Calculated properties

r2SCAN+rVV10 gives cubic double perovskite Cs2AgCrBr6 a volume of 30.4 Å^3/atom.
r²SCAN gives KNb(PO4)2 (space group C2/m) a volume of 15.0 Å^3/atom. Experiment gives KNb(PO4)2 (P21/c) a volume of 14.96 Å³/atom (diffraction).